In the lab, HoFeO3 (Pnma) shows a size of the birefringence of 0.042 (orthorhombic perovskite, at 633 nm). Calculations on holmium ferrite (HoFeO<sub>3</sub>) in Pnma with HSE06+D3 (remark: of the electrons alone, at long wavelengths) yield a refractive index of 2.23 and a birefringence of 0.0535.
With HSEsol, we obtain for Y5Pb3 in P63/mcm a volume of 28.4 Å³ per atom.
In experiments on KOH (monoclinic, P21/m), the formation enthalpy is -424.7 kJ/mol (298.15 K). With optB88-vdW, we obtain for caustic potash (KOH) in P2<sub>1</sub>/c a formation energy of -1.48 eV per atom.
In the lab, OsS2 (Pa-3) shows a volume of 14.79 Å³/atom (diffraction). With r²SCAN0, we obtain for erlichmanite (osmium(IV) sulfide) a volume of 14.6 Å³ per atom.
Calculations on hexagonal chromium(I) hydride with DFT-PBE yield a volume of 6.7 Å³ per atom.
In experiments on TlS (TlS II, α-NaFeO2 type, R-3m), the optical gap is 1.0 eV (298 K, high-pressure phase retained at ambient pressure, uncertainty 0.1 eV, optical absorption). With B3LYP, we obtain for tetragonal thallium monosulfide in I4/mcm a calculated least direct gap of 2.24 eV.
In experiments on Ba2YCu3O7 (Pmmm), the volume is 13.25 Å³/atom (diffraction). Calculations on YBCO (Ba2YCu3O7) with DFT (LDA) yield a volume of 12.5 Å³ per atom.
In experiments on ZnSb (Pbca), the bulk modulus is 54.75 GPa (single crystal, 300 K, Hill average of ultrasonic elastic constants). Calculations on orthorhombic zinc monoantimonide in Pbca with rev-vdW-DF2 yield a bulk modulus of 49 GPa.
Calculations on ordered Ba<sub>0.6</sub>Sr<sub>0.4</sub>TiO<sub>3</sub> in C2/m with RPBE yield a formation energy of -2.91 eV per atom.
Experiment gives SiI4 (Pa-3) a formation enthalpy of -189.5 kJ/mol (298 K). Calculations on silicon(IV) iodide (SiI<sub>4</sub>) in Pa-3 with revTPSS (remark: it relaxed far from the starting structure) yield a formation energy of -0.40 eV per atom.
When BiVO4 (phase not stated) is measured, the refractive index is 2.45 (single crystal, at 670 nm, mean refractive index). With revPBE+D3, we obtain for tetragonal scheelite bismuth orthovanadate in I4<sub>1</sub>/a (remark: of the electrons alone, at long wavelengths) a refractive index of 2.64 and a birefringence of 0.218.
Calculations on EuGa<sub>2</sub>Se<sub>4</sub> in Fddd with DFT-r2SCAN yield a cohesive energy of 3.78 eV per atom.
Experimentally, Ni3S2 (R32) has a = 5.746, c = 7.134 Å (heazelwoodite, rhombohedral). With DFT-r2SCAN, we obtain for Ni3S2 in R32 a lattice constant a of 5.676 Å and a lattice constant c of 7.059 Å.
With BEEF-vdW, we obtain for titanite-type CaO<sub>5</sub>Si<sub>2</sub> an isotropic shear modulus of 74.1 GPa, an isotropic Young's modulus of 192 GPa, an isotropic Poisson's ratio of 0.300, an elastic constant C11 of 239 GPa, an elastic constant C12 of 81.2 GPa and an elastic constant C13 of 82.2 GPa.
Calculations on Cu3Au-type Cu<sub>3</sub>Pt with PET-OMATPES (a learned potential that was trained on r²SCAN), at its own relaxed structure and not DFT's yield a volume of 12.5 Å³ per atom.
As measured, WCl6 (R-3) has a = 6.1, c = 16.71 Å (α). Calculations on tungsten(VI) chloride (WCl<sub>6</sub>) in R-3 with DFT (LDA) yield a lattice constant a of 5.867 Å and a lattice constant c of 15.985 Å.